TiCo2Al3 (space group P4/mmm, no. 123) / rSCAN / volume per atom 13 A^3/atom
RbGaH4 (space group F-43m), -0.5% biaxial strain in the (111) plane / DFT (r2SCAN) / energy relative to the unstrained structure 0.054 meV atom⁻¹ / average of the two in-plane principal stresses (tension taken as positive) -0.097 GPa
In3Al2As4Sb (space group R3m) / PET-OMat-S (machine-learned potential) / elastic constant C44 24.43 GPa / polycrystalline Poisson's ratio ν (Hill average) 0.277 / hardness (Vickers, empirical estimate) 3.956 GPa / longitudinal sound velocity vl (polycrystalline) 4.202 km/s / aggregate shear-wave velocity VS 2.335 km/s / ΘD (elastic) 254.0 K
NaRbAu2 (space group P4/mmm, no. 123) / hybrid DFT (HSE06) / calculated bandgap 0.0 eV
Mg2In (space group I4/mmm, no. 139) / hybrid DFT (HSE06) / calculated bandgap 0.0 eV; vs observed: Mg2In (P-62m): band gap 0 eV (a metal, no gap)
CdTe / rVV10 / calculated bandgap 0.4 eV; vs observed: band gap 1.44 eV (298 K)
YAlO3 (space group Imma) / DFT-PBEsol / bulk modulus B0 199 GPa; vs observed: YAlO3 (GdFeO3-type perovskite, Pnma): bulk modulus 192 GPa (isothermal, from high-pressure compression)
CuAlSn2O6 (space group R3), at 4 GPa / DFT (r2SCAN) / volume per atom 11 A^3/atom
AgCuPS4 (space group I-4, no. 82), -1.5% (001) biaxial strain / DFT (r2SCAN) / N(E) within ~0.2 eV of EF 0.706 states/eV per atom / energy relative to the unstrained structure 1.198 meV atom⁻¹ / average of the two in-plane principal stresses (tension taken as positive) -0.526 GPa
InGa2SbAs2 (space group Cm) / hybrid DFT (HSE06) (remark: doubtful: it includes the strain energy of another functional's geometry) / formation energy -0.3 eV/atom
Mg4ZnS5 (space group R3m, no. 160) / DFT-PBEsol / calculated Eg^dir 2.619 eV
WC-type ZrS, -1% (10-10) biaxial strain / PET-OMAD-S (machine-learned potential) (remark: without LO-TO splitting) / highest-frequency Γ mode without LO–TO splitting 338 cm^-1
KHI2 (space group C2/c) / r2SCAN+D3(BJ)-ATM / volume per atom 38 A^3/atom
NaAgF2 (space group P21/m, no. 11), +2% uniaxial deformation along [100], cell otherwise fixed / evGW@r2SCAN / calculated Eg^dir 4.961 eV
FeAlH6 (space group R-3, no. 148) / DFT-PBEsol / bulk modulus B0 54 GPa
LiZrIrPb (space group F-43m, no. 216) / DFT (r2SCAN) / formation energy -0.6 eV/atom
TiAgAl2 (space group P-6m2, no. 187) / DFT (r2SCAN) / calculated bandgap 0.0 eV
wurtzite InAs (space group P63mc), -1% uniaxial strain along [11-20] / DFT (LDA) (remark: without LO-TO splitting) / highest-frequency Γ mode without LO–TO splitting 222 cm^-1; vs observed: InAs (P63mc): highest zone-centre phonon 217.2 cm⁻¹ (nanostructure, 78 K, Raman scattering)
Pb2CdSnTe4 (space group R3m, no. 160), +2% uniaxial deformation along [0001], cell otherwise fixed / SevenNet-l3i5 (machine-learned potential) / lowest zone-center optical phonon frequency (negative if imaginary) 13.82 cm^-1
RhCuAl4 (space group P4/mcc) / DFT (r2SCAN) / volume per atom 15 A^3/atom
TaNbW8Mo2 (space group Cm, no. 8) / HSE12s+SOC / calculated bandgap 0.0 eV
Cs2PoBrCl5 (space group I4mm, no. 107) / PET-MAD-S 1.6 (machine-learned potential) / volume per atom 34 A^3/atom
Hf5In (space group P-62m, no. 189) / hybrid DFT (HSE06) / calculated bandgap 0.0 eV
Sn4AsSbBr2 (space group P2/m) / hybrid DFT (HSE06) / calculated bandgap 0.0 eV
TaNb5As2P4 (space group Imm2, no. 44), -3% (001) biaxial strain / DFT (r2SCAN) / energy relative to the unstrained structure 34.85 meV atom⁻¹ / average of the two in-plane principal stresses (tension taken as positive) -11.19 GPa
Ag2SI4 (space group I4/m) / optB88-vdW / volume per atom 35 A^3/atom
Y4AgCd (space group P4/mmm, no. 123) / DFT (LDA) / formation energy -0.2 eV/atom
V2Pt3Zn (space group P4/mmm, no. 123), uniaxial strain ε = -1.5% along [001] / hybrid DFT (HSE06) / calculated bandgap 0.0 eV
La2YScO8 (space group Cm, no. 8) / DFT (r2SCAN) / volume per atom 14 A^3/atom
SrBi2O4 (space group C2/m, no. 12) / HSE06+D3(BJ) / volume per atom 17 A^3/atom
Mg3CdAs8 (space group C222, no. 21) / PET-OMAD-S (machine-learned potential) / formation energy -0.2 eV/atom
Pb2ZnSSe2 (space group Imm2, no. 44) / hybrid DFT (HSE06) (remark: doubtful: the gap is so narrow that the bands may be inverted) / hole effective mass (harmonic mean over directions) 0.221 m_e